Calculated properties

| compound | symmetry | system | functional | remark | ω_max(Γ) [1/cm] | experiment |
|---|---|---|---|---|---|---|
| YNi2Si2 | No. 139 | - | hybrid DFT (HSE06) | without LO-TO splitting | 383 | - |
| ordered Fe3Sn0.5Si0.5 | No. 123 | - | HISS | doubtful: the run may have ended in a false, metastable or unconverged electronic or spin state; without LO-TO splitting | 457 | - |
| InGa3P3Sb | No. 156 | - | DFT (r2SCAN) | without LO-TO splitting | 365 | - |
| MgIr3 | No. 44 | -1.5% biaxial strain in the (001) plane | DFT (r2SCAN) | without LO-TO splitting | 361 | - |
| LaAg2Si2 | No. 139 | - | DFT (PBEsol) | without LO-TO splitting | 431 | - |
| matlockite-type BaFCl | - | +3.6% shear strain between [001] and [110] | DFT (r2SCAN) | without LO-TO splitting | 285 | - |
| GaAlNSb | No. 115 | - | DFT (r2SCAN) | without LO-TO splitting | 814 | - |
| beta-PdCu | - | at 12 GPa | DFT (LDA) | without LO-TO splitting | 256 | - |
| Ir3Cu | No. 47 | - | DFT (PBEsol) | without LO-TO splitting | 231 | - |
| Sr2SnSe3 | P-3m1 | - | DFT (PBEsol) | without LO-TO splitting | 179 | - |
| BaIrGe | No. 129 | +1.5% biaxial strain in the (001) plane | SevenNet-0 (machine-learned potential) | without LO-TO splitting | 228 | - |
| RbAgS | No. 187 | - | DFT (r2SCAN) | without LO-TO splitting | 194 | - |
| ZnAl2SnO6 | No. 164 | - | rev-vdW-DF2 | without LO-TO splitting | 860 | - |
| MgCu2-type LaCo2 | - | - | DFT (r2SCAN) | without LO-TO splitting | 211 | - |
| LaYO3 | No. 164 | - | DFT (PBEsol) | without LO-TO splitting | 544 | - |
| Y3NiAg2 | No. 123 | - | DFT (PBEsol) | without LO-TO splitting | 173 | - |
| τ-MnAl | - | - | hybrid DFT (HSE06) | doubtful; without LO-TO splitting | 265 | - |
| TiAlC2 | No. 123 | - | DFT (LDA) | without LO-TO splitting | 616 | - |
| Zr3SiC | No. 221 | - | DFT (r2SCAN) | without LO-TO splitting | 571 | - |
| PbSnTe2 | No. 160 | - | CHGNet 0.3.0 (machine-learned potential) | without LO-TO splitting | 90 | Pb0.5Sn0.5Te (alloy, cubic rocksalt, Fm-3m): highest zone-centre phonon 29.04 cm⁻¹ (5 K, inelastic neutron scattering) |
| Ti5Mo | P-1 | - | DFT (r2SCAN) | without LO-TO splitting | 250 | - |
| Na2InGaSe4 | No. 121 | - | PET-MAD-S 1.6 (machine-learned potential) | without LO-TO splitting | 255 | - |
| RuNi7 | Fm-3m | - | DFT (r2SCAN) | without LO-TO splitting | 301 | - |
| WMo3SSe7 | P3m1 | at 1.5 GPa | rVV10 | without LO-TO splitting | 412 | - |